Computed values

TlLiO (No. 59) / AM05 / conduction-band effective mass 0.44 mₑ
Sn₂PdCa (No. 63), P = 4 GPa / DFT (r2SCAN) / lattice parameter along the a axis 4.404 Å / b 10.94 Å / unit-cell parameter c 7.325 Å / mass per unit volume 7.224 g/cm³ / mean nearest-neighbour distance 2.817 Å / minimum distance from Ca to its nearest neighbors 3.000 Å; vs measured: Sn2PdCa (Cmcm): a = 4.427, b = 11.138, c = 7.456 Å (X-ray diffraction, on the paper's own axes)
NiRu₂CoLa₂ (No. 12) / optPBE-vdW / cell volume per atom 18.1 Å3/atom
BeMgSi₂As₄ (No. 82), (001) in-plane biaxial strain of -3%, no out-of-plane cell relaxation / hybrid DFT (HSE06) / calculated minimum direct band gap 1.716 eV / orientationally averaged effective hole mass (harmonic average) 0.276 mₑ / strain energy 21.50 meV per atom / mean in-plane stress σ∥ (positive = tensile) -5.751 GPa
C6H7BrO3 (P1) / DFT (r2SCAN) / orientationally averaged electronic relative permittivity εr,∞ 2.519 / polarization-averaged long-wavelength refractive index 1.587
CaLaGeSn (No. 38) / hybrid DFT (HSE06) / bulk modulus 55 GPa
C₁₀H₆Se₂ (No. 2) / HSE06+D3 / lattice parameter along the a axis 5.727 Å / b 7.958 Å / unit-cell parameter c 10.01 Å / mass per unit volume 2.143 g/cm³ / mean nearest-neighbour distance 1.237 Å
BaNi4O7 (P63/m) / r²SCAN+rVV10 / E_form -1.43 eV atom⁻¹